First-principles data

When face-centered cubic Pd is calculated with PBE, the lattice constant a is 3.946 Å. Experimentally, it has a = 3.91 Å (fcc). We ran PBE+D3(BJ) on W3MoSe8 (space group Pmm2) and found that its lattice constant a is 3.281 Å, its lattice constant b is 12.78 Å and its lattice constant c is 5.683 Å. When LaB6 (space group Pm-3m) is calculated with PBE, the lattice constant a is 4.154 Å, the density is 4.719 g/cm³, the mean distance to the nearest neighbour is 1.858 Å and the shortest distance between two atoms is 1.659 Å. In experiments on LaB6 (Pm-3m), a = 4.156 Å (cubic hexaboride) and the density is 4.76 g/cm³. We ran PBE on K4ZnP2 (space group R-3m) and found that its lattice constant a is 5.674 Å, its lattice constant c is 26.30 Å, its density is 1.927 g/cm³, its mean distance to the nearest neighbour is 2.850 Å and its shortest distance between two atoms is 2.222 Å. In the lab, it shows a = 5.664, c = 26.101 Å (diffraction).